{"compound": "rhombohedral ordered CoGe0.25Si0.75", "space_group": "#146", "system": "ε_biax = -2% in the (10-10) plane", "method": "GFN1-xTB (tight binding)", "volume [Å^3/atom]": 11.4}
{"compound": "orthorhombic ordered Ge0.375Si0.625", "space_group": "#38", "system": "ε_biax = +1% in the (100) plane", "method": "GFN1-xTB (tight binding)", "volume [Å^3/atom]": 23.1}
{"compound": "SnGeSSe3", "space_group": "P3m1", "system": "+1% uniaxial strain along [1-100]", "method": "revPBE+D3(BJ)", "remark": "doubtful: it relaxed to a cell whose proportions differ from the given one's by over 8%", "volume [Å^3/atom]": 22.6}
{"compound": "calcite-type InBO3", "system": "ε_biax = -3% in the (10-10) plane", "experiment": "unstrained InBO3 (R-3c): volume = 10.36 Å³/atom (296 K, diffraction)", "method": "PET-OMAD-S (machine-learned potential)", "volume [Å^3/atom]": 10.1}
{"compound": "orthorhombic Nb3MoO8", "space_group": "#21", "system": "under uniaxial strain of -1.5% in the [001] direction", "method": "DFT-PBEsol", "unit-cell parameter a [angstrom]": 5.706, "lattice parameter b [angstrom]": 8.585, "length of lattice vector c [angstrom]": 5.579, "density ρ [g/cm³]": 6.108, "avg. NN distance r_NN [angstrom]": 1.981, "smallest first-neighbour distance of oxygen [angstrom]": 1.942}
{"compound": "wurtzite GaN", "system": "ε = +1% along [11-20], all other strain components zero", "experiment": "unstrained GaN (hexagonal, P63mc): hole mass = 0.6 m_e (298 K)", "method": "DFT-PBE", "hole effective mass (harmonic mean over directions) [m₀]": 0.372, "elastic strain energy [meV/atom]": 1.109, "σ_uniaxial (tensile > 0) [GPa]": 3.159}
{"compound": "monoclinic SiBr3", "space_group": "#12", "method": "DFT (LDA)", "lowest zone-center optical phonon frequency (negative if imaginary) [cm^-1]": 23.19}
{"compound": "tetragonal Ag2HgSiTe4", "space_group": "#121", "method": "PBE+D3", "ΔE_f [eV atom⁻¹]": -0.06}
{"compound": "orthorhombic InAlAsP", "space_group": "#25", "method": "DFT-PBEsol", "K_0 [GPa]": 70}
{"compound": "orthorhombic InGaAlAs3", "space_group": "#25", "method": "PET-OMAD-S (machine-learned potential)", "volume [Å^3/atom]": 24.5}
{"compound": "tetragonal BaTm2NiSe5", "space_group": "#140", "method": "DFT-PBE", "ΔE_f [eV atom⁻¹]": -1.71}
{"compound": "In4SeS3", "space_group": "P1", "system": "+1.5% biaxial strain in the (001) plane", "method": "GW (G0W0 from PBE)", "calculated energy band gap [eV]": 2.02}